[HSE06] In2AlP2Sb in P3m1, on the lattice of In2AlAs2Sb: calculated band gap = 0.00 eV
[non-SCC DFTB (tight binding)] SiC (carborundum) in P-6m2, #187: energy difference ΔE with respect to the P63mc phase = 1312 meV/atom
[GFN1-xTB (tight binding)] NbWS3Se in P3m1, +1.2% biaxial strain in the (0001) plane (remark: doubtful: the average over energy may be far from the value at the Fermi level itself, and can even change the other way): average DOS within approximately ±0.2 eV of the Fermi level = 0.790 states/eV per atom
[PBEsol] ZrHfGe2O8 in I-4, #82: average volume per atom = 10.3 Å^3/atom
[LDA+SOC] 1T-nickel ditelluride: average DOS within approximately ±0.2 eV of the Fermi level = 0.540 states/eV per atom, average vF = 5.735 10⁵ m/s
[PET-OMat-S (machine-learned potential)] Si8C3Ge5 in Cm, #8, +2.4% isotropic strain within the (001) plane: strain-induced change in total energy = 12.26 meV/atom, avg. in-plane stress (+ = tension) = 4.591 GPa
[PET-OMAD-S (machine-learned potential)] AuSn8Sb in C222, +1.5% biaxial strain in the (001) plane, other dimensions held: strain-induced change in total energy = 4.144 meV/atom, avg. in-plane stress (+ = tension) = 1.617 GPa
[PBEsol+SOC] Pb2SSe in P4/mmm (remark: doubtful: the gap is so narrow that the bands may be crossed or inverted): calculated minimum direct band gap = 0.067 eV; vs experimental value: PbS0.5Se0.5 (alloy, Fm-3m): band gap 0.33 eV (300 K)
[PBEsol] Pt6GeSi2 in P31m, +1.5% biaxial strain in the (0001) plane (remark: doubtful: the cell's symmetry or starting geometry may have kept it from a lower structure): average volume per atom = 14.7 Å^3/atom
[PBEsol] Cr2WB3 in Amm2, #38: cell parameter a = 8.876 Å, b-axis length = 3.010 Å, unit-cell parameter c = 8.030 Å, density = 9.915 g/cc, mean NN distance = 1.988 Å
[r2SCAN] Pd3Mg3As4 in P-43m, #215: average DOS within approximately ±0.2 eV of the Fermi level = 0.521 states/eV per atom
[PBE] MgSiN2 (magnesium silicon nitride) in P3m1, #156: elastic tensor component C33 = 309.2 GPa, elastic tensor component C44 = 59.06 GPa, isotropic Poisson ratio (VRH) = 0.268, polycrystalline longitudinal sound velocity = 9.248 km/s, S-wave velocity of the polycrystalline material = 5.210 km/s, Debye temperature ΘD from the average sound velocity = 773.8 K; vs experimental value: MgSiN2 (Pna21): Poisson's ratio 0.246 (powder), longitudinal speed of sound 10.33 km/s (polycrystal), transverse speed of sound 5.99 km/s (polycrystal), Debye temperature 900 K (polycrystal, from elastic constants)
[PBEsol] CuRh2O4 in Fd-3m, +1% biaxial strain in the (001) plane: largest atomic spin magnetic moment = 0.211 μB, strain-induced change in total energy = 0.331 meV/atom, avg. in-plane stress (+ = tension) = 0.666 GPa; vs experimental value: CuRh2O4 (I41/amd): ordered moment 0.56 μB (for Cu, reduced by quantum fluctuations, at 4 K, by neutron diffraction, on a powder)
[PBE+D3(BJ)] SbCl3 in R-3 (remark: without LO-TO splitting): highest-frequency Γ mode without LO–TO splitting = 324 cm-1
[PBE] Ni4GeSi3 in R3, -1.5% biaxial strain in the (11-20) plane: average DOS within approximately ±0.2 eV of the Fermi level = 0.334 states/eV per atom
[PBE] MoZrC2 in R-3m, #166, -3.6% axial strain in the [0001] direction: average DOS within approximately ±0.2 eV of the Fermi level = 0.363 states/eV per atom, average vF = 4.689 10⁵ m/s, strain-induced change in total energy = 20.98 meV/atom, uniaxial stress (+ tensile, − compressive) = -15.96 GPa
[RPBE] Ta3ZrSi4 in Pm, #6: formation energy = -0.51 eV per atom
[PBE] fluorite-type SiO2 in Fm-3m: lowest Γ-point phonon frequency excluding acoustic modes (imaginary reported as negative) = 254.1 cm-1, average ε∞ = 4.463, orientationally averaged refractive index in the long-wavelength limit = 2.113, birefringence (ne − no) = 0.000; vs experimental value: SiO2 (phase not stated): electronic permittivity 2.37; SiO2 (quartz (amethyst), P3121): size of the birefringence 0.009 (single crystal); SiO2 (quartz, P3121): refractive index 1.54 (rounded)
[MACE-MPA-0 (machine-learned potential)] GaScO3 in C2/m, #12: Hill-averaged shear modulus GH = 68.01 GPa, Hill Young's modulus EH = 177.0 GPa, isotropic Poisson ratio (VRH) = 0.301, polycrystalline longitudinal sound velocity = 7.329 km/s, S-wave velocity of the polycrystalline material = 3.908 km/s, Debye temperature ΘD from the average sound velocity = 565.7 K
[r2SCAN+rVV10] SnCo3Nb3GeSi2 in Pm, #6, +2% axial strain in the [100] direction: calculated band gap = 0.00 eV
[LDA] Bi2TiCoO6 in Fm-3m: average DOS within approximately ±0.2 eV of the Fermi level = 0.396 states/eV per atom, near-EF spin polarization = 28.56 %, largest atomic spin magnetic moment = 0.359 μB
[PBE] BSb (boron antimonide), two-dimensional structure: lowest Γ-point phonon frequency excluding acoustic modes (imaginary reported as negative) = 85.92 cm-1
[PBEsol] Rb2Ni3S4 in Fmmm, -2.25% uniaxial strain along [010] (remark: doubtful): orientationally averaged effective hole mass (harmonic average) = 1.978 m0
[PBE] CuC6 in P6/mmm, #191: average volume per atom = 9.4 Å^3/atom
[PET-OMat-S (machine-learned potential)] P (elemental phosphorus), two-dimensional structure, uniaxially strained by +1.6% along a shortest lattice vector, transverse dimensions unchanged: strain-induced change in total energy = 2.744 meV/atom, uniaxial stress (tension positive) = 1.444 N/m
[PBE] AlYLa2O6 in R-3, #148 (remark: doubtful: it includes the strain energy of another functional's geometry): formation energy = -3.26 eV per atom
[PBE] Pd2YSi2 in I4/mmm, #139: elastic tensor component C33 = 216.0 GPa, elastic tensor component C44 = 65.01 GPa, isotropic Poisson ratio (VRH) = 0.321, polycrystalline longitudinal sound velocity = 5.435 km/s, S-wave velocity of the polycrystalline material = 2.791 km/s, Debye temperature ΘD from the average sound velocity = 360.1 K
[PBEsol] MoSnNa2O6 in R-3, #148: effective mass of electrons = 0.78 m0
[PBE] CoMn3O4 in R-3m, #166 (remark: doubtful: it includes the strain energy of another functional's geometry): formation energy = -1.09 eV per atom
[PBEsol] SiGe2N4 in I-42d, #122, -1.5% isotropic strain within the (001) plane: strain-induced change in total energy = 4.316 meV/atom, avg. in-plane stress (+ = tension) = -4.129 GPa
[PBE+SOC] AsSbSTe2, sheet, -1% biaxial strain in its plane: ionization potential = 4.79 eV
[PBEsol] Li2SbNbO6 in R-3, #148, -1% axial strain in the [11-20] direction: average volume per atom = 10.4 Å^3/atom